PW91 gives wurtzite CuCl (P63mc) a V/N of 20.4 A^3/atom. Experiment gives it a volume of 21.25 Å³/atom (diffraction). EAM (force field) predicts that NiPd3 (Pm-3m) has a compression modulus of 183 GPa.